compound	symmetry	system	theory	remark	volume [Å³/atom]	lab value
Ti3NbN4	R-3m	(0001)-plane biaxial strain: +1.5%	PET-OMat-S (machine-learned potential)	-	10.1	-
Cu2InGaO4	P-3m1	-	RPBE	-	13.4	-
NbSbBr	P3m1	-	rev-vdW-DF2	-	24.5	-
IrCuAl2	P63mc	-1.2% uniaxial strain along [1-100]	SevenNet-0 (machine-learned potential)	-	14.6	-
W2MoO9	Cmmm	uniaxially strained by -0.75% along [010]	PBEsol	-	14.9	-
LiFeNbO4	Imma	-	PET-OMat-S (machine-learned potential)	-	12.1	-
β-Cu2HgI4	-	-	MACE-MPA-0 (machine-learned potential)	-	35.4	volume = 32.45 Å³/atom (diffraction)
Hf4TaC5	R-3m	-1% biaxial strain in the (10-10) plane	PET-OMAD-S (machine-learned potential)	-	11.8	-
LaAgO2	R-3m	-	LDA	-	18.7	-
ordered Mg0.2Zn0.8S	I-4m2	-	PET-MAD-S 1.6 (machine-learned potential)	-	20.2	-
CoPtNi2Si4	P2_1/m	(001)-plane biaxial strain: +1.6%	PBE	-	13.1	-
Zr2TiWSi4	Pmm2	-	PET-OMat-S (machine-learned potential)	-	16.6	-
CdI2-type HfSe2	-	(0001)-plane biaxial strain: +1.5%	PBE+D3(BJ)	-	24.8	-
Ga3AlN4	Pm	-2% biaxial strain in the (001) plane	SevenNet-l3i5 (machine-learned potential)	-	11.1	-
LiNiGaCl6	P-31c	-	MACE-MPA-0 (machine-learned potential)	not the ground state	19.8	-
CsCl-type TiAl	-	-	PBE	-	16.2	-
Hf3CoNiSi3	Amm2	(001)-plane biaxial strain: -0.8%	PBE	-	15.1	-
ZrNbCN	R3m	uniaxially strained by +2% along [11-20]	PET-MAD-S 1.6 (machine-learned potential)	-	11.9	-
LiHgH2	P4/mmm	at 10 GPa	r2SCAN	-	10.1	-
Co4GeSi3	R3	-	PBE	-	11.3	-
AsN	Cmc2_1	-	rev-vdW-DF2	-	14.9	-
Mn3CuV4O12	R-3	-	PBE+U	-	10.4	-
NbTa	Cmmm	-	PBEsol	-	17.7	-
ordered PdTe0.5Se1.5	P2_1	(010)-plane biaxial strain: +0.8%	MACE-MPA-0 (machine-learned potential)	-	21.8	-